r2SCAN gives Mo3Ag (Pm-3m) (on the lattice of Mo3Ni) a density of states within about 0.2 eV of the Fermi level of 0.495 states/eV per atom and a mean Fermi velocity of 7.615 10⁵ m/s.

PBE gives potassium tantalum sulfide (KTaS3) (Pm-3m) a density of states within about 0.2 eV of the Fermi level of 0.365 states/eV per atom.

PBEsol gives tin silicide (SnSi3) (P3m1) (at the lattice parameters of GeSi3) a density of states within about 0.2 eV of the Fermi level of 0.124 states/eV per atom.

PBE predicts that delta-AuSn (P63/mmc) (+3% biaxial strain in the (11-20) plane) has a density of states within about 0.2 eV of the Fermi level of 0.362 states/eV per atom, a mean Fermi velocity of 10.70 10⁵ m/s and a mean in-plane stress, positive in tension of 2.157 GPa.

WC predicts that TaWAl6 (Cmmm) has a density of states within about 0.2 eV of the Fermi level of 0.358 states/eV per atom.

LDA predicts that the Ni-Cu-Hg compound NiCu2Hg (P4/mmm) has a density of states within about 0.2 eV of the Fermi level of 0.293 states/eV per atom, a mean Fermi velocity of 6.020 10⁵ m/s, a shear modulus (Hill average) of 61.49 GPa, a Young's modulus (Hill average) of 165.2 GPa, an elastic constant C11 of 226.3 GPa and an elastic constant C12 of 161.3 GPa.

r2SCAN predicts that WC-type niobium nitride (at p = 1.5 GPa) has a density of states within about 0.2 eV of the Fermi level of 0.085 states/eV per atom.

PBEsol gives molybdenum tungsten carbide (MoWC2) (P-3m1) a density of states within about 0.2 eV of the Fermi level of 0.330 states/eV per atom, a mean Fermi velocity of 3.608 10⁵ m/s, a Drude plasma energy (mean over directions) of 4.220 eV, a Drude plasma energy (in the basal plane) of 4.353 eV, a Drude plasma energy (along c) of 3.940 eV and a resistivity times mean free path, ρλ (mean over directions) of 13.60 10⁻¹⁶ Ω m².

PBEsol gives the Ru-Ag-Rh compound RuAgRh2 (P3m1) a density of states within about 0.2 eV of the Fermi level of 1.341 states/eV per atom, a mean Fermi velocity of 3.011 10⁵ m/s, a Drude plasma energy (mean over directions) of 5.834 eV, a Drude plasma energy (in the basal plane) of 6.450 eV, a Drude plasma energy (along c) of 4.348 eV and a resistivity times mean free path, ρλ (mean over directions) of 6.383 10⁻¹⁶ Ω m².

r2SCAN predicts that the Hf-Rh compound HfRh3 (Pm-3m) has a density of states within about 0.2 eV of the Fermi level of 0.790 states/eV per atom and a mean Fermi velocity of 4.703 10⁵ m/s.

PBEsol predicts that the Cu-Al compound Cu2Al3 (P-3m1) ((0001) biaxial strain, ε = +1%) has a density of states within about 0.2 eV of the Fermi level of 0.262 states/eV per atom, a Drude plasma energy (mean over directions) of 6.125 eV, a Drude plasma energy (in the basal plane) of 6.342 eV, a Drude plasma energy (along c) of 5.667 eV, a resistivity times mean free path, ρλ (mean over directions) of 12.63 10⁻¹⁶ Ω m² and a resistivity times mean free path, ρλ (in the basal plane) of 12.05 10⁻¹⁶ Ω m².

r2SCAN predicts that B2 cobalt aluminide ((001) biaxial strain, ε = -1.6%) has a density of states within about 0.2 eV of the Fermi level of 0.372 states/eV per atom, a mean Fermi velocity of 3.210 10⁵ m/s, a Drude plasma energy (mean over directions) of 3.844 eV, a Drude plasma energy (in the basal plane) of 3.718 eV, a Drude plasma energy (along c) of 4.085 eV and a resistivity times mean free path, ρλ (mean over directions) of 19.20 10⁻¹⁶ Ω m².

TPSS predicts that the Hf-Au-Al compound HfAu2Al (Fm-3m) has a density of states within about 0.2 eV of the Fermi level of 0.303 states/eV per atom.

LDA gives tantalum hafnium carbide (TaHfC2) (P4/mmm) a density of states within about 0.2 eV of the Fermi level of 0.267 states/eV per atom, a mean Fermi velocity of 7.871 10⁵ m/s, a shear modulus (Hill average) of 230.1 GPa, a Young's modulus (Hill average) of 554.8 GPa, an elastic constant C11 of 600.1 GPa and an elastic constant C12 of 215.3 GPa. When TaHfC2 (alloy, Fm-3m) is measured, the Young's modulus is 559.3 GPa.

LDA gives NiAs-type SnCu (P6_3/mmc) (uniaxial strain ε = +1% along [0001]) a density of states within about 0.2 eV of the Fermi level of 0.322 states/eV per atom, a mean Fermi velocity of 11.62 10⁵ m/s and an energy relative to the unstrained cell of 0.651 meV/atom.

r2SCAN gives rock-salt scandium arsenide a density of states within about 0.2 eV of the Fermi level of 0.108 states/eV per atom, a Drude plasma energy (mean over directions) of 2.591 eV and a resistivity times mean free path, ρλ (mean over directions) of 52.54 10⁻¹⁶ Ω m².

PBE gives A15 niobium-tin (Pm-3n) a density of states within about 0.2 eV of the Fermi level of 1.449 states/eV per atom.

LDA gives zirconium niobium nitride (ZrNbN) (P3m1) a density of states within about 0.2 eV of the Fermi level of 0.371 states/eV per atom and a mean Fermi velocity of 3.269 10⁵ m/s.

LDA gives Mo2CSi (P-6m2) a density of states within about 0.2 eV of the Fermi level of 0.381 states/eV per atom and a mean Fermi velocity of 4.284 10⁵ m/s.

PBE predicts that delta-titanium hydride (Fm-3m) has a density of states within about 0.2 eV of the Fermi level of 0.584 states/eV per atom and a mean Fermi velocity of 1.887 10⁵ m/s.

rev-vdW-DF2 gives strontium silver germanide (SrAg2Ge2) (I4/mmm) a density of states within about 0.2 eV of the Fermi level of 0.313 states/eV per atom.

r2SCAN gives cubic perovskite ScRh3B a density of states within about 0.2 eV of the Fermi level of 0.618 states/eV per atom, a Drude plasma energy (mean over directions) of 3.705 eV and a resistivity times mean free path, ρλ (mean over directions) of 12.31 10⁻¹⁶ Ω m².

LDA gives MgSnO2 (P-4m2) (on the lattice of MgZnO2) a density of states within about 0.2 eV of the Fermi level of 0.132 states/eV per atom.

PBEsol gives AlB2-type MgB2 (P6/mmm) (-0.8% biaxial strain in the (11-20) plane) a density of states within about 0.2 eV of the Fermi level of 0.232 states/eV per atom, a mean Fermi velocity of 8.469 10⁵ m/s, a Drude plasma energy (mean over directions) of 7.204 eV, a resistivity times mean free path, ρλ (mean over directions) of 8.799 10⁻¹⁶ Ω m², an energy relative to the unstrained cell of 1.389 meV/atom and a mean in-plane stress, positive in tension of -3.113 GPa. In the lab, MgB2 (P6/mmm) shows a plasma energy of 6.3 eV (roughly, along c, from the spectral weight below 1.7 eV, at room temperature, by ellipsometry and reflectivity, on a single crystal).

r2SCAN predicts that cubic lanthanum dihydride has a density of states within about 0.2 eV of the Fermi level of 0.304 states/eV per atom, a mean Fermi velocity of 5.336 10⁵ m/s, a Drude plasma energy (mean over directions) of 3.979 eV and a resistivity times mean free path, ρλ (mean over directions) of 17.28 10⁻¹⁶ Ω m². In the lab, LaH2 (Fm-3m) shows a plasma energy of 3.88 eV (film, ellipsometry).

PBEsol predicts that Ti2AlC MAX phase (P6_3/mmc) ((0001) biaxial strain, ε = +1.5%) has a density of states within about 0.2 eV of the Fermi level of 0.334 states/eV per atom, an energy relative to the unstrained cell of 6.525 meV/atom and a mean in-plane stress, positive in tension of 5.043 GPa.

r2SCAN predicts that lanthanum cadmium germanide (LaCdGe) (P6_3/mmc) (at the lattice parameters of LaAuGe) has a density of states within about 0.2 eV of the Fermi level of 0.769 states/eV per atom.

LDA gives NaCl-type hafnium carbide ((001) biaxial strain, ε = +1%) a density of states within about 0.2 eV of the Fermi level of 0.147 states/eV per atom, a Drude plasma energy (mean over directions) of 3.461 eV, a Drude plasma energy (in the basal plane) of 3.486 eV, a Drude plasma energy (along c) of 3.408 eV, a resistivity times mean free path, ρλ (mean over directions) of 27.95 10⁻¹⁶ Ω m² and a resistivity times mean free path, ρλ (in the basal plane) of 27.39 10⁻¹⁶ Ω m².

vdW-DF-cx predicts that SiTiN2 (R-3m) has a density of states within about 0.2 eV of the Fermi level of 0.152 states/eV per atom and a mean Fermi velocity of 3.933 10⁵ m/s.

r2SCAN predicts that hcp Re (P63/mmc) has a density of states within about 0.2 eV of the Fermi level of 0.743 states/eV per atom, a Drude plasma energy (mean over directions) of 7.658 eV, a Drude plasma energy (in the basal plane) of 6.992 eV, a Drude plasma energy (along c) of 8.841 eV, a resistivity times mean free path, ρλ (mean over directions) of 6.092 10⁻¹⁶ Ω m² and a resistivity times mean free path, ρλ (in the basal plane) of 7.306 10⁻¹⁶ Ω m².

LDA predicts that NiAs-type palladium monotelluride ((0001) biaxial strain, ε = -0.75%) has a density of states within about 0.2 eV of the Fermi level of 0.483 states/eV per atom, a mean Fermi velocity of 5.930 10⁵ m/s, an energy relative to the unstrained cell of 1.528 meV/atom and a mean in-plane stress, positive in tension of -1.441 GPa.

PW91 gives NaSnSi (P4/nmm) a density of states within about 0.2 eV of the Fermi level of 0.291 states/eV per atom.